When Ni3Pu (space group R-3m) is calculated with DFT-PBEsol, the unit cell dimension a is 4.856 Å and the cell parameter along the c axis is 23.90 Å. As measured, it has a = 5, c = 24.35 Å (diffraction). When Br replacing P in wurtzite boron phosphide (space group P6_3mc) (doped with 4.17% bromine) is calculated with DFT-r2SCAN (remark: doubtful: the cell's symmetry or starting geometry may have kept it from a lower structure), the unit cell dimension a is 3.220 Å, the cell parameter along the c axis is 5.302 Å, the average distance from the dopant site to its 4 nearest neighbors is 2.291 Å and the lattice volume change on a per-atom basis is 1.964 %. When Sb replacing P in thallium(I) phosphate (Tl3PO4) (space group P6_3) (1 out of 4) is calculated with DFT-r2SCAN, the unit cell dimension a is 8.681 Å, the cell parameter along the c axis is 5.150 Å, the average distance from the dopant site to its 4 nearest neighbors is 1.885 Å and the lattice volume change on a per-atom basis is 4.884 %. When Sr3Zr2RuO9 (space group P4/mmm) is calculated with DFT-r2SCAN, the unit cell dimension a is 4.085 Å and the cell parameter along the c axis is 12.23 Å. When Zn5PtY2 (space group P2_1/m) is calculated with DFT-r2SCAN, the unit cell dimension a is 4.130 Å, the cell parameter along the b axis is 8.897 Å and the cell parameter along the c axis is 8.272 Å. When Au replacing Ir in IrRu (space group I4_1/amd) (1 out of 16) is calculated with DFT-r2SCAN, the unit cell dimension a is 3.826 Å, the cell parameter along the c axis is 7.654 Å, the average distance from the dopant site to its 12 nearest neighbors is 2.746 Å and the lattice volume change on a per-atom basis is 0.616 %. When Ta replacing Nb in Zn3NbZr4 (space group P4/mmm) (1 out of 4) is calculated with DFT-r2SCAN, the unit cell dimension a is 3.387 Å, the cell parameter along the c axis is 13.22 Å, the average distance from the dopant site to its 14 nearest neighbors is 3.119 Å and the lattice volume change on a per-atom basis is 0.066 %. When Nb6MoSn (space group Pm-3) is calculated with DFT-r2SCAN, the unit cell dimension a is 5.252 Å.